Compound, Symmetry, Case, Theory, Average volume per atom [A^3/atom], observed
SnGaGe2, Pmm2, -, LDA, 20, -
YScAl2N4, P2/m, -, LDA, 10, -
Fe6CoPt, P4/mmm, -, PET-OMat-S (machine-learned potential), 12, -
Co2Ni, Cm, -, PET-OMat-S (machine-learned potential), 11, -
La6AlPb, P4/mmm, -, PBE, 32, -
TaGe, F-43m, -, PBEsol, 24, -
cubic PbZrO3, Pm-3m, -, PBEsol, 14, "PbZrO3 (Pbam): volume = 14.27 Å³/atom (100 K, diffraction)"
LiNi2P, P-3c1, -, PBE, 11, -
PtNiSi2, Pmc21, "(010) biaxial strain, ε = -1%", PET-OMat-S (machine-learned potential), 14, -
Au3Cu5In8, P-3m1, -, vdW-DF-cx, 20, -
CdHgS2, P3m1, "(10-10) biaxial strain, ε = -2.4%", PBE, 26, -
Er4PrNi3Al12, R-3m, -, PBE, 19, -